DFT results

PBE+D3 run on orthorhombic Al4PAs3 (space group Amm2, no. 38) (remark: doubtful: it includes the strain energy of another functional's geometry) finished: energy relative to the I-42m ordering = 3.106 meV atom⁻¹
PET-MAD-S 1.6+D3(BJ) (machine-learned potential) run on monoclinic Ca2WMoO8 (space group C2, no. 5), uniaxial strain ε = -1.2% along [010] finished: E_strained − E_unstrained = 0.214 meV atom⁻¹, uniaxial normal stress (compression negative) = -0.376 GPa
r²SCAN run on monoclinic HfTa2Nb3C6 (space group Cm, no. 8) finished: density of states within about 0.4 eV of the Fermi energy = 0.302 states/eV per atom
PBEsol run on trigonal MgCdHgS3 (space group P3m1, no. 156) finished: B0 = 60 GPa
PBE run on PdTe (space group R-3m), on the lattice of PtTe finished: density of states within about 0.2 eV of the Fermi energy = 0.516 states/eV per atom, mean Fermi velocity ⟨vF⟩ = 7.313 10⁵ m/s
PBEsol run on bcc indium finished: cell volume per atom = 25.7 A^3/atom [observed: In (I4/mmm): volume = 26.14 Å³/atom (diffraction)]
GW (G0W0 from PBE) run on orthorhombic NaLi3H4 (space group Pmmm, no. 47), (100) biaxial strain, ε = +0.75% finished: calculated direct band gap = 5.473 eV
WC run on monoclinic TiGeN2O (space group Cc, no. 9), [001], [100] shear strain component = +1.5% finished: directionally averaged hole effective mass (harmonic mean) = 1.998 m_0
GW (G0W0 from PBE) run on rocksalt strontium sulfide finished: calculated VBM–CBM gap = 3.96 eV [observed: band gap = 4.3 eV (face-centred cubic)]
HSE06 run on tetragonal lead zirconate (space group P4mm, no. 99) finished: calculated direct band gap = 3.707 eV
PBE run on cubic Li2PtGa (space group F-43m, no. 216) finished: enthalpy of formation = -0.65 eV atom⁻¹
MEAM (force field) run on aluminum, (110) biaxial strain, ε = -1.2% finished: E_strained − E_unstrained = 1.809 meV atom⁻¹, mean in-plane normal stress in the tension-positive convention = -1.467 GPa
LDA run on rhombohedral Pb2SSe (space group R3m, no. 160) finished: enthalpy of formation = -0.32 eV atom⁻¹
PET-OMat-S (machine-learned potential) run on orthorhombic Hf3WSi8 (space group Amm2, no. 38) finished: isotropic shear modulus μ (Hill approximation) = 68.74 GPa, Young's modulus E in the Hill approximation = 175.7 GPa, polycrystalline Poisson's ratio ν (Hill average) = 0.278, longitudinal wave velocity of the polycrystalline aggregate = 5.208 km/s, vt (polycrystal) = 2.888 km/s, Debye characteristic temperature from elastic data = 381.3 K
PET-OMat-S+D3(BJ) (machine-learned potential) run on monoclinic BaLaBiCl8 (space group C2, no. 5), uniaxial strain ε = +1% along [010] finished: cell volume per atom = 26.2 A^3/atom
Stillinger-Weber (force field) run on rhombohedral HgZn4S3Se2 (space group R3m, no. 160) finished: C44 = 28.02 GPa, polycrystalline Poisson's ratio ν (Hill average) = 0.339, longitudinal wave velocity of the polycrystalline aggregate = 4.598 km/s, vt (polycrystal) = 2.271 km/s, Debye characteristic temperature from elastic data = 271.1 K